Compound	Symmetry	Case	measured	Functional	Result
NiCu2Al	Cmmm	-	-	DFT (PBE)	lattice parameter along the a axis 5.082 Å; length of lattice vector b 7.128 Å; lattice constant c 2.714 Å; crystal density 7.189 g/cm3; average nearest-neighbour interatomic distance 2.541 Å
orthorhombic Sr3ZrHfTiO9	Amm2, no. 38	(100) in-plane biaxial strain of -1.5%	-	r2SCAN meta-GGA	lattice parameter along the a axis 4.100 Å; length of lattice vector b 5.647 Å; lattice constant c 16.99 Å; crystal density 6.117 g/cm3; average nearest-neighbour interatomic distance 2.123 Å; shortest Ti nearest-neighbour distance 1.913 Å
cubic InBSF4	F-43m, no. 216	-	-	DFT (PBEsol)	lattice parameter along the a axis 7.041 Å; crystal density 4.447 g/cm3; average nearest-neighbour interatomic distance 1.839 Å
trigonal Ta2Nb5VN8	P3m1, no. 156	under 9 GPa	-	r2SCAN meta-GGA	lattice parameter along the a axis 3.098 Å; lattice constant c 23.69 Å; crystal density 8.344 g/cm3; average nearest-neighbour interatomic distance 1.936 Å; shortest V nearest-neighbour distance 1.831 Å; distance from vanadium to the furthest atom in its first coordination sphere 1.896 Å
SnSiO4	C2221	+1% biaxial strain in the (001) plane	-	DFT (PBEsol)	lattice parameter along the a axis 7.263 Å; length of lattice vector b 7.286 Å; lattice constant c 7.446 Å; crystal density 3.554 g/cm3; average nearest-neighbour interatomic distance 1.693 Å; shortest O nearest-neighbour distance 1.643 Å
WMo3S8	Imm2	-1% uniaxial strain along [001]	-	r2SCAN+D3(BJ)	lattice parameter along the a axis 3.177 Å; length of lattice vector b 24.71 Å; lattice constant c 5.436 Å; crystal density 5.667 g/cm3; average nearest-neighbour interatomic distance 2.393 Å; shortest Mo nearest-neighbour distance 2.392 Å
trigonal Sn2SSe2Te	P3m1, no. 156	(0001) in-plane biaxial strain of +2%	-	PBE+D3(BJ)	lattice parameter along the a axis 3.932 Å; lattice constant c 11.70 Å; crystal density 5.883 g/cm3; average nearest-neighbour interatomic distance 2.760 Å; shortest S nearest-neighbour distance 2.671 Å; distance from sulfur to the furthest atom in its first coordination sphere 2.671 Å
monoclinic IrPtGeSi	Pm, no. 6	(001) in-plane biaxial strain of -1.5%	-	DFT (PBE)	lattice parameter along the a axis 5.458 Å; length of lattice vector b 3.585 Å; lattice constant c 6.309 Å; crystal density 13.13 g/cm3; average nearest-neighbour interatomic distance 2.432 Å; shortest Si nearest-neighbour distance 2.397 Å
Al2B2N3As	R3m	at 2 GPa	-	PBE+D3(BJ)	lattice parameter along the a axis 2.744 Å; lattice constant c 36.70 Å; crystal density 4.008 g/cm3; average nearest-neighbour interatomic distance 1.739 Å; shortest As nearest-neighbour distance 2.169 Å; distance from arsenic to the furthest atom in its first coordination sphere 2.169 Å
ScNbSe2Te2	-	two-dimensional crystal	-	DFT (PBE)	lattice parameter along the a axis 3.672 Å; length of lattice vector b 6.605 Å; average nearest-neighbour interatomic distance 2.699 Å; height difference Δz between the highest and lowest atoms 3.774 Å
Sm4Co3Ga16	P4/mmm	-	a = 6.062, c = 11.149 Å (single crystal, single-crystal X-ray diffraction)	DFT (PBE)	lattice parameter along the a axis 6.083 Å; lattice constant c 11.27 Å
monoclinic In5AlP6	Cm, no. 8	-	-	r2SCAN meta-GGA	lattice parameter along the a axis 13.67 Å; length of lattice vector b 4.121 Å; lattice constant c 11.66 Å; crystal density 4.399 g/cm3; average nearest-neighbour interatomic distance 2.489 Å; interaxial angle β in the conventional cell 115.2 °
tetragonal AlZr2NbO8	I-4, no. 82	-	-	r2SCAN meta-GGA	lattice parameter along the a axis 4.950 Å; lattice constant c 10.45 Å; crystal density 5.585 g/cm3; average nearest-neighbour interatomic distance 1.892 Å; shortest Zr nearest-neighbour distance 2.103 Å; distance from zirconium to the furthest atom in its first coordination sphere 2.325 Å
monoclinic ordered PbGe0.25Sn0.75	P2, no. 3	-2% [001] uniaxial strain	-	r2SCAN meta-GGA	lattice parameter along the a axis 6.675 Å; length of lattice vector b 6.704 Å; lattice constant c 6.550 Å; crystal density 7.125 g/cm3; average nearest-neighbour interatomic distance 2.802 Å; shortest Pb nearest-neighbour distance 2.786 Å
monoclinic SnGeSiN4	Pm, no. 6	(100) in-plane biaxial strain of -1%	-	DFT (PBE)	lattice parameter along the a axis 8.074 Å; length of lattice vector b 3.120 Å; lattice constant c 8.081 Å; crystal density 5.046 g/cm3; average nearest-neighbour interatomic distance 1.837 Å; shortest Si nearest-neighbour distance 1.718 Å
orthorhombic ordered W0.5Mo0.5Te2	Pmn21, no. 31	(001) in-plane biaxial strain of +0.5%	-	PBE+D3(BJ)	lattice parameter along the a axis 3.502 Å; length of lattice vector b 6.327 Å; lattice constant c 13.31 Å; crystal density 8.898 g/cm3; average nearest-neighbour interatomic distance 2.738 Å; shortest Mo nearest-neighbour distance 2.714 Å